{"compound": "TaN", "space_group": "P63/mmc", "method": "DFT-PBE", "V/N [Å³ per atom]": 10.9, "expt.": "volume 9.89 Å³/atom (diffraction)"}
{"compound": "InAl2N3", "space_group": "Cmc21", "system": "(001) plane strained biaxially by -2%", "method": "DFT-r2SCAN", "V/N [Å³ per atom]": 11.5}
{"compound": "CuFe", "space_group": "P-6m2", "system": "(10-10) plane strained biaxially by -3%", "method": "EAM (force field)", "V/N [Å³ per atom]": 11.6}
{"compound": "HfSn3O8", "space_group": "Cmmm", "method": "SevenNet-0 (machine-learned potential)", "V/N [Å³ per atom]": 12.6}
{"compound": "Cd4Hg2STe5", "space_group": "P3m1", "method": "Stillinger-Weber (force field)", "V/N [Å³ per atom]": 32.2}
{"compound": "W3MoO12", "space_group": "Pmm2", "system": "+1.5% biaxial strain in the (100) plane", "method": "DFT-PBEsol", "V/N [Å³ per atom]": 14.2}
{"compound": "Co3Ir2Si10", "space_group": "R-3m", "system": "-0.8% biaxial strain in the (010) plane", "method": "PET-OMat-S (machine-learned potential)", "V/N [Å³ per atom]": 13.9}
{"compound": "W3MoS6Te2", "space_group": "Pm", "method": "PBE+D3(BJ)", "V/N [Å³ per atom]": 19.3}